DFT-r2SCAN gives BaPtGa (space group P2$_{1}$3) a total magnetic moment per atom of 0.00 μB/atom.
r2SCAN+rVV10 predicts that B$_{2}$O$_{3}$ (space group C2/c) has a formation energy from the elements of -2.54 eV per atom. Measurements on B2O3 (hexagonal, P3121) find a formation enthalpy of -1272 kJ/mol, or -2.637 eV/atom.
DFT-PBE predicts that double perovskite Ba$_{2}$MgTeO$_{6}$ has a total magnetic moment per atom of 0.00 μB/atom.
DFT-r2SCAN predicts that BaCoO2 (space group C2/c) has a formation energy from the elements of -1.94 eV per atom.
r2SCANh predicts that BC8N (space group R3m) has a calculated E$_{g}$ (direct) of 6.21 eV, a density of 3.54 g/cm3 and a signed distance to the hull of all other phases (positive above) of 178 meV atom⁻¹.
r2SCAN+U predicts that chiolite-type Na$_{5}$Cr$_{3}$F$_{14}$ has a density of 3.30 g/cm3 and a signed distance to the hull of all other phases (positive above) of 6 meV atom⁻¹.
PBEsol+DMFT at 600 K, paramagnetic gives Ca$_{2}$CuNiN$_{2}$ (space group P4$_{2}$/mnm) (double counting: following, kelvin: 600) a DMFT bandgap E$_{g}$ in the PM phase of 0.3 eV, a largest long-time local moment (z component, paramagnetic DMFT) of 0.8 μB and a max. local √⟨m_z²⟩ (DMFT) of 1.07 μB.
DFT-PBE gives ScTi$_{2}$B$_{6}$ (space group P6/mmm) a total magnetic moment per atom of 0.00 μB/atom.
DFT-r2SCAN gives matlockite-type EuBrF a density of 6.45 g/cm3, a signed distance to the hull of all other phases (positive above) of -59 meV atom⁻¹ and an atomization energy per atom of 4.75 eV per atom.
DFT-r2SCAN predicts that TiV6Os (space group Pm-3) has a total magnetic moment per atom of 0.00 μB/atom.
DFT-PBE gives LaCrOSe2 (space group Pnma) a total magnetic moment per atom of 0.60 μB/atom.
DFT-r2SCAN gives YTa$_{2}$N$_{2}$ (space group R$\bar{3}$m) a formation energy from the elements of -1.32 eV per atom.
DFT-r2SCAN predicts that UZrTa$_{2}$N$_{4}$ (space group P$\bar{3}$m1) has a total magnetic moment per atom of 0.25 μB/atom.
r2SCAN+rVV10 predicts that RbCu$_{3}$O$_{4}$ (space group P4/mmm) has a V/N of 15.4 Å^3/atom.
DFT-r2SCAN gives BeAl$_{2}$GeO$_{6}$ (space group Pmn2$_{1}$) a modulus of rigidity of 139 GPa and an elastic modulus (E) of 345 GPa.
r2SCAN+U, with Sm³⁺ and U = 5 eV predicts that SmMo$_{2}$Al$_{4}$ (space group I4/mmm) (U: 5, valence: 3) has an electronic band gap from Hubbard-corrected r2SCAN with 4f states included of 0.00 eV.
r2SCAN+rVV10 gives Rb$_{2}$TcBr$_{6}$ (space group Fm$\bar{3}$m) a density of 4.41 g/cm3, a signed distance to the hull of all other phases (positive above) of -117 meV atom⁻¹ and an atomization energy per atom of 3.22 eV per atom.
DFT-PBE predicts that NdTl (space group P4/mmm) has a density of 9.73 g/cm3, a signed distance to the hull of all other phases (positive above) of 2 meV atom⁻¹ and a D(E$_{F}$) of 0.70 per eV per atom.
DFT-PBE gives MgAu$_{4}$ (space group I4/m) a total magnetic moment per atom of 0.00 μB/atom.
r2SCAN+rVV10 gives Sm$_{2}$MgN$_{4}$S (space group P4/nmm) (remark: 4f levels left out) a calculated E$_{gap}$ of 0.33 eV.
r2SCAN+U+rVV10 predicts that CoBr$_{2}$·2H$_{2}$O (space group C2/m) has a total magnetic moment per atom of 0.00 μB/atom.
DFT-r2SCAN predicts that Cu$_{3}$Be$_{2}$Zn (space group P4/mmm) has a total magnetic moment per atom of 0.00 μB/atom.
DFT-PBE predicts that BaFe2O4 (space group P-31m) has a density of 4.70 g/cm3, a signed distance to the hull of all other phases (positive above) of -85 meV atom⁻¹ and an atomization energy per atom of 5.32 eV per atom. When BaFe2O4 (hexagonal, P63/mmc) is measured, the density is 4.78 g/cm³ (298 K, X-ray).
r2SCAN+U+rVV10 predicts that Na3GdMn2O6 (space group C2/m) has a maximum on-site magnetic moment of 6.80 μB, a magnetization of 0.00 T and a lowest energy among non-FM spin configurations, referenced to FM of -22 meV per magnetic atom.
DFT-r2SCAN predicts that BaAuAs (space group P63/mmc) has a calculated E$_{gap}$ of 0.00 eV.
DFT-r2SCAN gives CsNaV$_{2}$O$_{6}$ (space group C2/c) a V/N of 16.7 Å^3/atom.
r2SCAN+U predicts that Sr$_{3}$Bi$_{2}$Fe$_{2}$O$_{9}$ (space group Imm2) has a V/N of 15.4 Å^3/atom.
DFT (LDA) predicts that PbZrO$_{3}$ (space group R3c) (compare: mixture) has a volume in the local-density approximation of 13.83 Å^3/atom and a formation energy in the local density approximation of -2.770 eV per atom. Experimentally, PbZrO3 (Pbam) has a volume of 14.27 Å³/atom (100 K, diffraction).
DFT-r2SCAN predicts that KPdRhF$_{6}$ (space group Pmmm) has a maximum on-site magnetic moment of 1.25 μB, a magnetization of 0.00 T and a lowest energy among non-FM spin configurations, referenced to FM of -149 meV per magnetic atom.
DFT-r2SCAN gives CuSi4P3 (space group Cm) a total magnetic moment per atom of 0.00 μB/atom.
DFT-r2SCAN predicts that LaPt2Si2 (space group I4/mmm) has a formation energy from the elements of -1.14 eV per atom.
r2SCAN+rVV10 gives MgTiVO4 (space group P4122) a density of 4.16 g/cm3 and an atomization energy per atom of 6.33 eV per atom.